DFT results

Compound, Space group, Case, Method, Remark, Result, measured
wolframite-type nickel tungstate, -, under uniaxial strain of +3% in the [100] direction, PBEsol, not the ground state, largest local magnetic moment (spin contribution) 1.507 Bohr magnetons; total energy per atom referenced to zero strain 4.383 meV/atom; uniaxial tensile stress (negative in compression) 4.547 GPa, "NiWO4 (P2/c): ordered moment = 2.25 μB (for Ni, by neutron diffraction, on a single crystal)"
cubic Be₆FeMn₂Ni₂₀, Fm3̄m, -, PBE, -, largest local magnetic moment (spin contribution) 3.400 Bohr magnetons, -
NaCrO2, C2/m, on the lattice of CuCrO2, LDA+U, -, largest local magnetic moment (spin contribution) 2.644 Bohr magnetons, -
BiBr₆V, -, two-dimensional crystal, WC, -, largest local magnetic moment (spin contribution) 1.860 Bohr magnetons, -